Relaxed structures from a DFT study of interstitial Al in Sb2Se3 (Pnma)

They can include metastable forms and reference structures, such as a clean host or a free molecule. Learned potentials proposed many of the starting structures, and made any amorphous part.

A periodic cell (AlSb24Se36, charge +3), relaxed in r2SCAN+rVV10:
61
Lattice="0 0 -11.609 0 -11.9659 0 -12.0115 0 0" pbc="T T T"
Sb -4.093 -9.001 -11.27
Sb -4.266 -4.985 -11.174
Sb -4.27 -1.018 -11.179
Se -10.556 -9.034 -11.027
Se -10.552 -1.048 -10.959
Se -10.548 -5.019 -10.948
Se -6.647 -5.01 -10.12
Se -6.651 -1.012 -10.126
Se -6.587 -8.984 -9.926
Sb -11.77 -11.083 -9.554
Sb -11.792 -6.947 -9.582
Sb -11.756 -3.019 -9.606
Se -3.459 -10.968 -9.388
Al -8.873 -8.993 -9.356
Se -3.445 -7.014 -9.396
Se -3.449 -3.005 -9.36
Se -9.486 -10.942 -8.101
Se -9.497 -7.055 -8.11
Se -9.557 -2.995 -8.028
Sb -5.607 -10.979 -7.757
Sb -5.596 -6.959 -7.77
Sb -5.614 -2.996 -7.827
Se -0.662 -8.982 -7.259
Se -0.623 -5.025 -7.336
Se -0.63 -0.975 -7.327
Se -4.455 -8.968 -6.41
Se -4.441 -4.939 -6.393
Se -4.452 -1.028 -6.397
Sb -10.325 -4.852 -6.139
Sb -10.327 -1.133 -6.141
Sb -10.369 -8.973 -6.03
Sb -1.79 -10.967 -5.426
Sb -1.79 -6.936 -5.422
Sb -1.864 -2.985 -5.285
Se -7.55 -11.032 -5.219
Se -7.542 -7.031 -5.23
Se -7.578 -3.043 -5.177
Se -11.324 -2.995 -4.388
Se -11.417 -10.978 -4.306
Se -11.402 -6.972 -4.326
Sb -6.378 -9.021 -3.876
Sb -6.371 -5.04 -3.865
Sb -6.363 -1.047 -3.877
Se -2.554 -8.958 -3.612
Se -2.463 -4.962 -3.537
Se -2.486 -1.014 -3.545
Se -8.572 -8.999 -2.318
Se -8.56 -5.011 -2.267
Se -8.552 -1.016 -2.266
Sb -0.389 -8.937 -2.172
Sb -0.35 -0.955 -1.857
Sb -0.311 -4.945 -1.836
Se -5.333 -10.957 -1.483
Se -5.342 -7.031 -1.5
Se -5.363 -3.014 -1.501
Sb -7.758 -11.053 -0.578
Se -1.535 -10.876 -0.631
Sb -7.763 -6.961 -0.587
Se -1.533 -6.97 -0.643
Se -1.578 -2.957 -0.593
Sb -7.703 -3.019 -0.381

A periodic cell (AlSb24Se36, charge +1), relaxed in r2SCAN+rVV10:
61
Lattice="0 0 -11.609 0 -11.9659 0 -12.0115 0 0" pbc="T T T"
Sb -4.266 -8.895 -11.092
Sb -4.271 -4.948 -11.086
Se -10.501 -9.004 -11.012
Se -10.483 -5.014 -11.029
Se -10.547 -1.014 -11.037
Sb -2.691 -0.923 -10.451
Se -6.669 -8.941 -10.081
Se -6.661 -4.909 -10.053
Se -6.771 -0.951 -10.032
Sb -11.74 -10.981 -9.69
Sb -11.685 -7 -9.676
Sb -11.702 -3.032 -9.711
Se -3.506 -6.933 -9.307
Se -3.394 -10.71 -9.072
Se -3.357 -3.115 -9.057
Se -9.564 -10.983 -8.094
Se -9.516 -6.976 -8.108
Se -9.55 -2.982 -8.096
Sb -5.736 -6.909 -7.776
Sb -5.71 -2.886 -7.766
Sb -5.736 -10.919 -7.738
Se -0.649 -8.958 -7.346
Se -0.662 -4.971 -7.335
Se -0.66 -0.991 -7.278
Se -4.587 -8.883 -6.374
Se -4.583 -4.934 -6.387
Se -4.552 -0.903 -6.359
Sb -10.289 -8.991 -6.314
Sb -10.29 -4.981 -6.32
Sb -10.288 -1.001 -6.271
Sb -1.767 -10.938 -5.399
Sb -1.788 -6.948 -5.413
Sb -1.768 -2.961 -5.405
Se -7.621 -10.941 -5.158
Se -7.611 -2.984 -5.18
Se -7.629 -6.965 -5.149
Se -11.392 -10.936 -4.351
Se -11.414 -6.959 -4.356
Se -11.4 -2.993 -4.346
Sb -6.401 -8.933 -3.867
Sb -6.412 -4.977 -3.866
Sb -6.455 -0.981 -3.823
Se -2.533 -8.926 -3.593
Se -2.542 -4.977 -3.593
Se -2.52 -0.966 -3.592
Se -8.539 -8.916 -2.214
Se -8.546 -4.947 -2.214
Se -8.611 -0.958 -2.202
Sb -0.344 -8.862 -2.082
Sb -0.355 -4.999 -2.091
Sb -0.322 -0.946 -2.07
Se -5.408 -10.971 -1.421
Se -5.331 -6.913 -1.413
Se -5.395 -2.899 -1.409
Se -1.52 -10.871 -0.728
Se -1.548 -6.93 -0.658
Se -1.532 -2.966 -0.726
Sb -7.859 -10.908 -0.379
Sb -7.75 -6.944 -0.417
Sb -7.858 -2.975 -0.382
Al -5.034 -0.947 -0.033

A periodic cell (AlSb24Se36, charge +2, atomic moments summing to 0.5 μB), relaxed in r2SCAN+rVV10:
61
Lattice="0 0 -11.609 0 -11.9659 0 -12.0115 0 0" pbc="T T T"
Sb -3.895 -8.989 -11.263
Sb -4.268 -4.991 -11.189
Sb -4.267 -1.003 -11.193
Se -10.576 -9.035 -11.002
Se -10.545 -1.044 -10.953
Se -10.563 -5.022 -10.949
Se -6.642 -5.007 -10.123
Se -6.641 -1.016 -10.126
Se -6.669 -8.986 -9.947
Sb -11.815 -11.086 -9.573
Sb -11.842 -6.945 -9.56
Sb -11.751 -3.02 -9.594
Se -3.422 -10.974 -9.381
Se -3.412 -6.998 -9.384
Se -3.46 -3.005 -9.371
Al -8.905 -8.988 -9.296
Se -9.552 -10.952 -8.08
Se -9.561 -7.031 -8.089
Se -9.54 -3.004 -8.043
Sb -5.617 -10.95 -7.816
Sb -5.601 -6.98 -7.815
Sb -5.615 -2.991 -7.81
Se -0.689 -8.978 -7.252
Se -0.633 -5.024 -7.343
Se -0.633 -0.979 -7.334
Se -4.466 -8.968 -6.426
Se -4.448 -4.956 -6.41
Se -4.463 -1.004 -6.415
Sb -10.325 -4.853 -6.142
Sb -10.327 -1.146 -6.148
Sb -10.395 -8.978 -6.023
Sb -1.801 -10.978 -5.408
Sb -1.8 -6.931 -5.409
Sb -1.878 -2.974 -5.279
Se -7.556 -11.025 -5.227
Se -7.552 -7.035 -5.237
Se -7.573 -3.043 -5.187
Se -11.336 -3.003 -4.394
Se -11.416 -10.986 -4.316
Se -11.409 -6.962 -4.324
Sb -6.385 -9.024 -3.88
Sb -6.369 -5.051 -3.861
Sb -6.363 -1.032 -3.874
Se -2.562 -8.967 -3.612
Se -2.455 -4.945 -3.53
Se -2.459 -1.017 -3.524
Se -8.559 -9 -2.297
Se -8.555 -5.018 -2.267
Se -8.544 -1.012 -2.261
Sb -0.405 -8.943 -2.142
Sb -0.285 -4.914 -1.82
Sb -0.282 -1.015 -1.843
Se -5.301 -10.956 -1.515
Se -5.322 -7.025 -1.526
Se -5.361 -3.011 -1.506
Se -1.546 -6.968 -0.666
Sb -7.706 -11.03 -0.553
Se -1.534 -10.898 -0.647
Sb -7.718 -6.982 -0.555
Se -1.581 -2.955 -0.575
Sb -7.717 -3.021 -0.417

A periodic cell (AlSb24Se36, charge +3), relaxed in r2SCAN+rVV10:
61
Lattice="0 0 -11.609 0 -11.9659 0 -12.0115 0 0" pbc="T T T"
Sb -4.351 -4.993 -11.263
Sb -4.408 -9.028 -11.098
Sb -4.424 -0.958 -11.098
Se -10.385 -9.183 -10.933
Se -10.481 -4.992 -10.907
Se -10.397 -0.834 -10.93
Al -8.511 -11.003 -10.188
Se -6.78 -5.009 -10.245
Se -6.846 -9.031 -10.014
Se -6.844 -0.979 -9.987
Sb -11.826 -10.971 -9.561
Sb -11.598 -6.979 -9.467
Sb -11.594 -2.995 -9.473
Se -3.591 -7.013 -9.428
Se -3.594 -2.987 -9.434
Se -3.492 -10.979 -9.336
Se -9.583 -10.967 -8
Se -9.412 -7 -8.004
Se -9.418 -2.955 -8.001
Sb -5.644 -10.954 -7.716
Sb -5.692 -6.923 -7.727
Sb -5.69 -3.023 -7.727
Se -0.543 -4.984 -7.457
Se -0.602 -8.933 -7.245
Se -0.611 -1.005 -7.239
Se -4.456 -8.893 -6.426
Se -4.412 -4.97 -6.447
Se -4.459 -1.032 -6.431
Sb -10.199 -4.976 -6.287
Sb -10.284 -8.839 -6.068
Sb -10.286 -1.101 -6.079
Sb -1.706 -10.935 -5.376
Se -7.48 -11.022 -5.288
Sb -1.747 -6.931 -5.26
Sb -1.754 -2.966 -5.259
Se -7.522 -6.965 -5.214
Se -7.523 -3.104 -5.215
Se -11.372 -10.947 -4.275
Se -11.323 -6.925 -4.315
Se -11.332 -3.018 -4.321
Sb -6.275 -8.987 -3.99
Sb -6.281 -1.065 -3.988
Sb -6.316 -5.025 -3.798
Se -2.483 -8.923 -3.543
Se -2.453 -4.956 -3.465
Se -2.497 -0.989 -3.547
Se -8.64 -1.099 -2.555
Se -8.629 -8.928 -2.542
Se -8.576 -5.013 -2.306
Sb -0.342 -0.927 -1.956
Sb -0.342 -8.921 -1.939
Sb -0.313 -4.92 -1.757
Se -5.387 -10.995 -1.712
Se -5.44 -7.053 -1.514
Se -5.44 -2.959 -1.51
Sb -7.872 -11.006 -1.206
Se -1.57 -10.906 -0.627
Sb -7.819 -6.969 -0.49
Se -1.517 -6.943 -0.528
Sb -7.832 -3.083 -0.508
Se -1.512 -2.882 -0.536

A periodic cell (AlSb24Se36, charge +3), relaxed in r2SCAN+rVV10:
61
Lattice="0 0 -11.609 0 -11.9659 0 -12.0115 0 0" pbc="T T T"
Sb -4.348 -5.16 -11.243
Sb -4.429 -9.208 -11.101
Sb -4.327 -1.142 -11.1
Se -10.5 -8.926 -10.973
Se -10.498 -4.899 -10.913
Se -10.35 -0.749 -10.919
Se -6.782 -5.139 -10.225
Al -8.334 -11.348 -10.094
Se -6.872 -9.218 -10.006
Se -6.747 -1.237 -9.968
Sb -11.76 -10.836 -9.565
Sb -11.663 -6.899 -9.554
Se -3.596 -7.166 -9.432
Se -3.548 -3.142 -9.409
Sb -11.61 -2.9 -9.421
Se -3.465 -11.128 -9.335
Se -9.508 -10.843 -8.041
Se -9.473 -6.874 -8.028
Se -9.41 -2.855 -7.996
Sb -5.602 -11.096 -7.682
Sb -5.693 -7.061 -7.73
Sb -5.652 -3.158 -7.69
Se -0.573 -4.822 -7.392
Se -0.598 -8.846 -7.268
Se -0.602 -0.882 -7.271
Se -4.441 -9.025 -6.426
Se -4.395 -5.133 -6.43
Se -4.418 -1.168 -6.402
Sb -10.21 -4.848 -6.282
Sb -10.288 -8.673 -6.085
Sb -10.292 -0.943 -6.089
Se -7.455 -11.141 -5.274
Sb -1.709 -10.783 -5.348
Sb -1.724 -2.86 -5.33
Se -7.508 -7.096 -5.211
Sb -1.735 -6.81 -5.239
Se -7.5 -3.227 -5.2
Se -11.366 -10.845 -4.268
Se -11.296 -6.821 -4.317
Se -11.327 -2.874 -4.315
Sb -6.254 -9.104 -3.978
Sb -6.276 -1.185 -3.945
Sb -6.301 -5.146 -3.787
Se -2.497 -0.882 -3.56
Se -2.471 -8.814 -3.529
Se -2.432 -4.84 -3.493
Se -8.614 -9.039 -2.529
Se -8.632 -1.198 -2.536
Se -8.567 -5.142 -2.299
Sb -0.359 -0.808 -2.022
Sb -0.31 -8.801 -1.863
Se -5.385 -11.134 -1.684
Sb -0.303 -4.788 -1.749
Se -5.426 -7.187 -1.491
Se -5.419 -3.101 -1.512
Sb -7.872 -11.11 -1.169
Se -1.548 -10.794 -0.611
Sb -7.818 -7.103 -0.484
Se -1.549 -6.8 -0.548
Sb -7.812 -3.223 -0.502
Se -1.496 -2.757 -0.536

A periodic cell (AlSb24Se36, charge +1), relaxed in r2SCAN+rVV10 with forces of up to 0.24 eV/Å left:
61
Lattice="0 0 -11.609 0 -11.9659 0 -12.0115 0 0" pbc="T T T"
Sb -4.172 -8.994 -11.207
Sb -4.136 -1.084 -11.244
Sb -4.173 -5.003 -11.139
Se -10.434 -9.065 -11.008
Se -10.465 -5.075 -10.998
Se -10.425 -1.1 -11.038
Se -6.589 -8.962 -10.221
Se -6.6 -5.009 -10.185
Se -6.473 -0.964 -10.009
Sb -11.717 -11.068 -9.843
Sb -11.66 -3.073 -9.686
Sb -11.668 -7.068 -9.645
Se -3.319 -10.982 -9.441
Se -3.415 -6.99 -9.359
Se -3.415 -3.067 -9.368
Al -5.251 -11.673 -8.267
Se -9.587 -11.092 -8.083
Se -9.502 -7.046 -8.087
Se -9.499 -3.057 -8.088
Sb -5.549 -6.896 -7.716
Sb -5.631 -3.096 -7.735
Sb -6.933 -9.928 -7.309
Se -0.692 -9.019 -7.341
Se -0.634 -5.048 -7.331
Se -0.656 -1.052 -7.302
Se -4.485 -1.088 -6.481
Se -4.531 -8.929 -6.445
Se -4.369 -4.958 -6.354
Sb -10.333 -9.051 -6.301
Sb -10.256 -5.062 -6.306
Sb -10.285 -1.118 -6.26
Sb -1.758 -11.014 -5.409
Sb -1.746 -7.02 -5.381
Sb -1.72 -3.031 -5.411
Se -7.509 -3.068 -5.228
Se -7.513 -6.999 -5.113
Se -7.633 -11.005 -4.973
Se -11.395 -11.022 -4.355
Se -11.366 -7.032 -4.348
Se -11.357 -3.064 -4.338
Sb -6.313 -5.029 -3.834
Sb -6.305 -1.133 -3.833
Se -2.483 -9.01 -3.565
Sb -6.285 -8.93 -3.648
Se -2.496 -5.032 -3.562
Se -2.484 -1.043 -3.589
Se -8.513 -4.979 -2.267
Se -8.482 -1.041 -2.305
Se -8.507 -9.006 -2.204
Sb -0.289 -8.972 -2.067
Sb -0.285 -1.045 -2.08
Sb -0.343 -5.027 -2.017
Se -5.356 -7.011 -1.56
Se -5.299 -11.008 -1.512
Se -5.321 -2.999 -1.497
Se -1.45 -10.997 -0.704
Se -1.503 -7.014 -0.654
Se -1.494 -2.991 -0.666
Sb -7.69 -10.984 -0.455
Sb -7.74 -3.094 -0.526
Sb -7.702 -6.993 -0.393

A periodic cell (AlSb24Se36, charge +1), relaxed in r2SCAN+rVV10:
61
Lattice="0 0 -11.609 0 -11.9659 0 -12.0115 0 0" pbc="T T T"
Sb -4.354 -4.963 -11.171
Sb -4.258 -0.897 -11.223
Sb -4.237 -8.914 -11.104
Se -10.483 -4.956 -11.059
Se -10.425 -0.927 -11.078
Se -10.448 -9.042 -11.001
Se -6.638 -0.961 -10.178
Se -6.641 -8.953 -10.096
Se -6.723 -4.972 -10.124
Sb -1.191 -3.94 -10.062
Sb -11.634 -7.011 -9.725
Al -10.843 -2.841 -9.74
Sb -11.659 -11.004 -9.639
Se -3.443 -10.941 -9.361
Se -3.587 -2.885 -9.379
Se -3.486 -6.938 -9.348
Se -9.47 -10.989 -8.07
Se -9.484 -6.968 -8.094
Se -9.333 -2.994 -7.957
Sb -5.632 -10.926 -7.793
Sb -5.681 -6.933 -7.801
Sb -5.837 -2.932 -7.413
Se -0.603 -8.98 -7.348
Se -0.57 -1.045 -7.322
Se -0.634 -5.013 -7.245
Se -4.479 -8.916 -6.455
Se -4.449 -4.926 -6.43
Se -4.431 -0.933 -6.391
Sb -10.218 -8.985 -6.332
Sb -10.243 -5.022 -6.242
Sb -10.24 -0.952 -6.191
Sb -1.701 -10.985 -5.445
Sb -1.763 -7.041 -5.397
Sb -1.706 -2.971 -5.426
Se -7.506 -10.992 -5.192
Se -7.54 -6.967 -5.199
Se -7.46 -3.003 -5.112
Se -11.338 -10.956 -4.369
Se -11.385 -6.994 -4.33
Se -11.354 -2.998 -4.315
Sb -6.399 -8.97 -3.834
Sb -6.322 -5.057 -3.744
Sb -6.282 -0.919 -3.721
Se -2.474 -9.01 -3.583
Se -2.504 -5.023 -3.629
Se -2.457 -0.963 -3.585
Se -8.555 -8.95 -2.279
Se -8.535 -4.954 -2.263
Se -8.514 -0.981 -2.285
Sb -0.297 -5.032 -2.203
Sb -0.321 -8.97 -1.986
Sb -0.293 -0.876 -2.033
Se -5.352 -10.912 -1.548
Se -5.367 -6.964 -1.491
Se -5.357 -2.973 -1.521
Se -1.646 -2.964 -0.907
Se -1.466 -6.961 -0.672
Se -1.528 -10.936 -0.621
Sb -7.734 -10.969 -0.462
Sb -7.762 -6.971 -0.438
Sb -7.727 -2.961 -0.446

A periodic cell (AlSb48Se72, charge +3), relaxed in r2SCAN+rVV10:
121
Lattice="0 11.9659 11.609 0 11.9659 -11.609 -12.0115 0 11.609" pbc="T T T"
Se -0.601 10.999 -7.333
Se -0.648 14.97 -7.258
Sb -1.792 12.985 -5.36
Sb -1.816 8.947 -5.302
Sb -6.355 10.959 -3.862
Se -2.522 14.972 -3.558
Se -2.493 7.027 -3.521
Se -2.546 10.987 -3.541
Se -8.549 10.968 -2.267
Sb -0.424 2.999 -2.173
Sb -0.333 14.969 -1.973
Sb -0.337 6.98 -1.855
Sb -0.407 10.976 -1.918
Sb -0.408 18.962 -1.921
Se -5.373 8.981 -1.483
Se -5.351 12.997 -1.483
Se -5.349 16.929 -1.488
Se -1.516 4.997 -0.605
Se -1.57 8.997 -0.581
Sb -7.769 12.902 -0.556
Se -1.576 13.03 -0.606
Se -1.574 16.913 -0.609
Se -1.57 20.944 -0.585
Sb -7.735 8.947 -0.401
Sb -4.271 6.977 0.441
Sb -4.285 10.953 0.45
Sb -4.082 14.961 0.362
Sb -4.28 18.981 0.452
Se -10.521 10.922 0.676
Se -6.658 6.991 1.499
Se -6.66 10.979 1.497
Se -6.62 14.962 1.638
Sb -11.718 12.859 2.087
Se -3.488 12.993 2.238
Se -3.484 16.934 2.236
Se -3.473 5.002 2.26
Se -3.488 8.982 2.26
Al -8.887 14.971 2.303
Se -3.483 20.95 2.26
Se -9.431 13.004 3.529
Se -9.434 16.935 3.532
Se -9.505 8.925 3.587
Sb -5.644 4.999 3.825
Sb -5.652 8.999 3.813
Sb -5.631 16.969 3.847
Sb -5.649 20.933 3.81
Sb -5.638 12.965 3.851
Se -0.602 6.977 4.277
Se -0.656 11.014 4.345
Se -0.655 18.932 4.349
Se -0.667 14.97 4.362
Se -4.468 2.999 5.186
Se -4.485 6.998 5.197
Se -4.451 10.956 5.202
Se -4.473 14.962 5.202
Se -4.45 18.971 5.204
Se -4.484 22.931 5.196
Sb -10.237 6.898 5.308
Sb -10.347 10.747 5.548
Sb -10.346 19.204 5.544
Sb -10.382 14.973 5.614
Sb -1.793 4.991 6.248
Sb -1.764 12.969 6.216
Sb -1.762 16.983 6.217
Sb -1.815 9.032 6.302
Se -7.544 0.994 6.413
Se -7.54 4.997 6.414
Se -7.561 8.989 6.448
Se -7.552 12.968 6.438
Se -7.552 16.95 6.437
Se -7.56 20.933 6.445
Se -11.408 4.993 7.334
Se -11.369 8.988 7.3
Se -11.393 12.96 7.314
Se -11.393 16.981 7.309
Sb -6.361 2.992 7.769
Sb -6.355 6.992 7.753
Sb -6.373 10.986 7.815
Sb -6.369 14.957 7.782
Sb -6.373 18.928 7.813
Se -2.615 14.972 8.047
Se -2.545 6.991 8.064
Se -2.501 10.949 8.088
Se -8.557 2.995 9.308
Se -8.551 6.989 9.343
Se -8.542 10.974 9.378
Se -8.541 14.96 9.359
Se -8.543 18.945 9.373
Sb -0.344 10.996 9.742
Se -5.372 8.979 10.129
Se -5.366 12.971 10.13
Se -5.367 16.953 10.127
Sb -7.768 5.046 11.045
Se -1.518 12.977 11.001
Sb -7.732 9 11.214
Sb -7.756 12.972 11.169
Sb -7.755 16.944 11.168
Sb -4.271 10.993 12.051
Sb -4.274 14.966 12.064
Se -10.545 3.005 12.215
Se -10.513 11.018 12.244
Se -10.487 14.972 12.239
Se -10.508 18.926 12.242
Se -10.523 7.054 12.287
Se -6.655 6.979 13.11
Se -6.657 10.969 13.11
Se -6.646 14.963 13.12
Sb -11.7 9.056 13.639
Sb -11.693 13.005 13.6
Sb -11.689 16.944 13.596
Sb -11.698 20.893 13.633
Sb -11.718 5.116 13.691
Se -3.475 12.963 13.871
Se -9.499 9.053 15.191
Se -9.502 13.024 15.154
Se -9.499 16.92 15.155
Sb -5.646 12.971 15.438
Sb -10.237 11.081 16.912
Sb -10.294 14.979 17.042
Se -11.37 8.991 18.909
Se -11.41 12.983 18.942

A periodic cell (AlSb48Se72, charge +1), relaxed in r2SCAN+rVV10:
121
Lattice="0 11.9659 11.609 0 11.9659 -11.609 -12.0115 0 11.609" pbc="T T T"
Se -0.661 10.971 -7.274
Se -0.661 14.97 -7.285
Sb -1.758 8.968 -5.346
Sb -1.757 12.979 -5.342
Sb -6.422 10.973 -3.82
Se -2.532 6.951 -3.552
Se -2.534 10.971 -3.537
Se -2.532 14.99 -3.547
Se -8.559 10.975 -2.178
Sb -0.385 2.969 -1.973
Sb -0.34 6.9 -2.029
Sb -0.324 10.97 -2.034
Sb -0.334 15.043 -2.028
Sb -0.389 18.969 -1.971
Se -5.391 9.024 -1.381
Se -5.388 12.928 -1.386
Se -5.357 16.923 -1.437
Se -1.489 8.931 -0.673
Se -1.486 13.011 -0.676
Se -1.547 4.973 -0.61
Se -1.548 16.965 -0.607
Se -1.57 20.95 -0.608
Sb -7.836 12.985 -0.35
Sb -7.842 8.974 -0.347
Al -5.019 10.977 -0.012
Sb -4.282 18.976 0.455
Sb -4.253 6.95 0.563
Se -10.541 10.973 0.642
Sb -4.251 15.009 0.56
Sb -2.675 10.984 1.206
Se -6.651 7.002 1.574
Se -6.755 10.978 1.598
Se -6.656 14.961 1.559
Sb -11.697 12.973 2.016
Se -3.498 4.96 2.313
Se -3.506 16.999 2.308
Se -3.498 20.958 2.278
Se -3.374 8.785 2.574
Se -3.37 13.183 2.574
Se -9.51 8.978 3.57
Se -9.511 12.966 3.572
Se -9.491 16.951 3.566
Sb -5.672 20.964 3.833
Sb -5.7 4.98 3.862
Sb -5.721 8.997 3.893
Sb -5.72 12.973 3.91
Sb -5.703 16.989 3.862
Se -0.634 6.988 4.307
Se -0.634 14.949 4.301
Se -0.659 18.938 4.323
Se -0.642 10.971 4.356
Se -4.499 2.986 5.209
Se -4.547 6.961 5.242
Se -4.516 10.984 5.246
Se -4.547 15.004 5.246
Se -4.5 18.97 5.207
Se -4.5 22.944 5.214
Sb -10.287 6.976 5.363
Sb -10.288 10.968 5.377
Sb -10.29 14.96 5.366
Sb -10.276 18.96 5.366
Sb -1.765 5.018 6.257
Sb -1.742 8.985 6.251
Sb -1.748 12.958 6.257
Sb -1.762 16.925 6.252
Se -7.594 0.996 6.452
Se -7.576 4.975 6.471
Se -7.56 8.969 6.476
Se -7.559 12.992 6.477
Se -7.582 16.978 6.475
Se -7.595 20.955 6.452
Se -11.388 4.969 7.304
Se -11.386 8.965 7.318
Se -11.386 12.976 7.322
Se -11.391 16.974 7.308
Sb -6.397 2.999 7.766
Sb -6.36 6.974 7.832
Sb -6.379 10.974 7.835
Sb -6.361 14.977 7.835
Sb -6.403 18.949 7.77
Se -2.557 6.992 8.073
Se -2.538 10.972 8.058
Se -2.554 14.951 8.072
Se -8.525 2.977 9.403
Se -8.535 6.968 9.395
Se -8.557 10.977 9.381
Se -8.53 14.991 9.403
Se -8.526 18.975 9.409
Sb -0.379 10.971 9.647
Se -5.386 8.978 10.131
Se -5.385 12.981 10.137
Se -5.359 17.004 10.182
Se -1.57 12.959 11.001
Sb -7.754 4.987 11.207
Sb -7.771 8.98 11.195
Sb -7.769 12.965 11.201
Sb -7.755 16.963 11.215
Sb -4.28 10.983 12.074
Sb -4.281 14.957 12.069
Se -10.472 6.971 12.241
Se -10.472 10.967 12.221
Se -10.473 14.972 12.239
Se -10.497 2.976 12.253
Se -10.497 18.967 12.254
Se -6.664 6.999 13.118
Se -6.666 10.977 13.121
Se -6.664 14.956 13.122
Sb -11.66 4.992 13.606
Sb -11.642 8.978 13.582
Sb -11.642 12.962 13.578
Sb -11.66 16.95 13.609
Sb -11.695 20.939 13.623
Se -3.498 12.966 13.888
Se -9.483 8.979 15.17
Se -9.485 12.954 15.17
Se -9.486 16.956 15.172
Sb -5.672 12.965 15.442
Sb -10.27 10.966 16.993
Sb -10.276 14.944 16.97
Se -11.377 8.976 18.928
Se -11.377 12.964 18.923

A periodic cell (AlSb48Se72, charge +2, atomic moments summing to 0.5 μB), relaxed in r2SCAN+rVV10:
121
Lattice="0 11.9659 11.609 0 11.9659 -11.609 -12.0115 0 11.609" pbc="T T T"
Se -0.614 10.983 -7.305
Se -0.671 14.97 -7.206
Sb -1.83 8.938 -5.266
Sb -1.807 12.965 -5.306
Sb -6.372 10.979 -3.776
Se -2.511 7.022 -3.493
Se -2.517 10.956 -3.494
Se -2.538 14.971 -3.521
Sb -0.432 3.003 -2.151
Se -8.569 10.96 -2.219
Sb -0.338 10.937 -1.873
Sb -0.336 14.967 -1.941
Sb -0.341 19.004 -1.876
Sb -0.354 6.973 -1.819
Se -5.367 12.978 -1.502
Se -5.363 16.951 -1.501
Se -5.382 8.982 -1.447
Se -1.543 4.991 -0.592
Se -1.577 8.993 -0.551
Se -1.56 12.981 -0.613
Se -1.558 16.959 -0.613
Se -1.583 20.947 -0.552
Sb -7.746 12.933 -0.5
Sb -7.757 8.953 -0.385
Sb -4.304 10.959 0.434
Sb -4.304 18.977 0.437
Sb -4.278 6.976 0.486
Sb -3.805 14.972 0.494
Se -10.548 10.941 0.713
Se -6.664 6.985 1.537
Se -6.661 10.985 1.523
Se -6.695 14.966 1.67
Sb -11.767 12.869 2.147
Se -3.488 5.001 2.294
Se -3.501 8.994 2.279
Se -3.456 12.98 2.294
Se -3.45 16.956 2.298
Se -3.501 20.94 2.281
Al -8.92 14.969 2.377
Se -9.516 8.924 3.592
Se -9.498 12.991 3.587
Se -9.495 16.946 3.591
Sb -5.666 12.99 3.825
Sb -5.662 16.948 3.83
Sb -5.658 20.939 3.85
Sb -5.654 5.004 3.87
Sb -5.657 8.998 3.85
Se -0.612 6.994 4.305
Se -0.662 11.026 4.342
Se -0.659 18.916 4.342
Se -0.681 14.973 4.381
Se -4.478 3 5.228
Se -4.487 7 5.232
Se -4.476 10.973 5.215
Se -4.504 14.965 5.218
Se -4.475 18.96 5.218
Se -4.491 22.933 5.234
Sb -10.244 6.894 5.314
Sb -10.346 10.726 5.566
Sb -10.341 19.224 5.567
Sb -10.404 14.972 5.669
Sb -1.77 12.969 6.225
Sb -1.769 16.983 6.224
Sb -1.807 5.012 6.307
Sb -1.831 9.042 6.342
Se -7.556 0.993 6.462
Se -7.554 5.003 6.46
Se -7.575 8.995 6.469
Se -7.575 12.976 6.454
Se -7.574 16.951 6.454
Se -7.576 20.928 6.469
Se -11.419 4.987 7.348
Se -11.367 8.941 7.284
Se -11.402 12.948 7.348
Se -11.401 16.993 7.348
Sb -6.379 2.995 7.823
Sb -6.371 6.975 7.836
Sb -6.387 10.985 7.8
Sb -6.382 14.959 7.797
Sb -6.386 18.935 7.802
Se -2.519 7.02 8.113
Se -2.515 10.957 8.114
Se -2.615 14.973 8.052
Se -8.57 2.997 9.355
Se -8.568 6.999 9.39
Se -8.544 10.981 9.398
Se -8.544 14.962 9.388
Se -8.541 18.945 9.399
Sb -0.358 10.999 9.791
Se -5.382 8.98 10.162
Se -5.369 12.975 10.16
Se -5.369 16.953 10.16
Se -1.549 12.985 11.014
Sb -7.742 5.02 11.109
Sb -7.757 9.001 11.224
Sb -7.756 12.971 11.198
Sb -7.756 16.947 11.198
Sb -4.282 10.994 12.098
Sb -4.287 14.968 12.081
Se -10.497 14.97 12.234
Se -10.582 3.005 12.281
Se -10.546 7.036 12.323
Se -10.516 11.005 12.268
Se -10.518 18.938 12.263
Se -6.663 6.979 13.132
Se -6.668 10.978 13.149
Se -6.653 14.964 13.15
Sb -11.707 13.004 13.601
Sb -11.706 16.941 13.598
Sb -11.72 9.042 13.662
Sb -11.723 20.903 13.658
Sb -11.763 5.118 13.763
Se -3.491 12.965 13.906
Se -9.513 9.06 15.207
Se -9.51 13.036 15.157
Se -9.512 16.907 15.157
Sb -5.657 12.971 15.482
Sb -10.248 11.093 16.925
Sb -10.301 14.973 17.054
Se -11.368 9.039 18.893
Se -11.421 12.991 18.959
